DFT results

| formula | symmetry | case | functional | average volume per atom [A^3/atom] | lab value |
|---|---|---|---|---|---|
| silver copper silicide Ag4CuSi | P4/mmm, tetragonal | - | HSE | 19 | - |
| white tin (tin) | - | - | GFN1-xTB (tight binding) | 22 | volume = 27.05 Å³/atom (diffraction) |
| Sn5Si7 | Cm | - | r²SCAN | 27 | - |
| V10InGa | C2/m | +2% biaxial strain in the (100) plane | optB88-vdW | 14 | - |
| Ta-Nb compound Ta2Nb7 | C2/m, monoclinic | - | r²SCAN | 18 | - |
| Hf-Ti-W-Cu compound HfTiWCu | Imm2, orthorhombic | - | PET-MAD-S 1.6 (machine-learned potential) | 16 | - |
| AgPbIrH6 | P3m1 | - | PET-OMat-S (machine-learned potential) | 12 | - |
| HfSnSe2Te2 | P-3m1, trigonal | - | SCAN+rVV10 | 29 | - |
| SrPt2B2N | I4/mmm, tetragonal | P = 5 GPa | rev-vdW-DF2 | 13 | - |
| Eu-Pt-Pd compound Eu4PtPd | C2/m, monoclinic | - | GGA-PBEsol | 32 | - |
| monoclinic gadolinium oxide | C2/m, monoclinic | - | r²SCAN | 14 | Gd2O3 (Ia-3): volume = 15.70 Å³/atom (diffraction) |
| magnesium cadmium rhodium germanide MgCdRh2Ge | Cm, monoclinic | - | r²SCAN | 17 | - |
| 1T-niobium diselenide | - | - | r2SCAN+D3(BJ) | 22 | NbSe2 (P-6m2): volume = 22.24 Å³/atom (diffraction) |
| MgGa2SiN4 | I-42m, tetragonal | (001) plane strained biaxially by -1.5% | PET-MAD-S 1.6 (machine-learned potential) | 11 | - |
| SbTeO | I4/mmm, tetragonal | - | r2SCAN+D3(BJ)-ATM | 22 | - |
| SnPbHgO2Cl2 | Cm | - | mBEEF | 23 | - |
| ordered In0.5Al0.5N | I-42d, tetragonal | - | BEEF-vdW | 13 | - |
| strontium calcium magnesium sulfide SrCaMgS3 | C2/c, monoclinic | - | r2SCAN+SOC | 23 | - |
| zinc-blende CdTe | F-43m | -2% biaxial strain in the (111) plane | r²SCAN | 34 | unstrained CdTe (F-43m): volume = 34.01 Å³/atom (diffraction) |
| VPtGe | P21/m | +1.5% biaxial strain in the (100) plane | HSE | 14 | - |
| Hf-Ni-Cu-In compound HfNiCuIn | F-43m, cubic | - | r²SCAN | 15 | - |
| Ba-Zn-Pt-Au compound BaZn2PtAu | I4mm, tetragonal | - | rVV10 | 23 | - |
| high-temperature tetragonal niobium oxyphosphate | - | (100) plane strained biaxially by -0.8% | r²SCAN | 12 | unstrained NbPO5 (P4/n): volume = 11.97 Å³/atom (298 K, diffraction) |
| ordered Al0.75Ga0.25O | P1, triclinic | under uniaxial strain of +2.4% in the [001] direction | SCAN+rVV10 | 15 | - |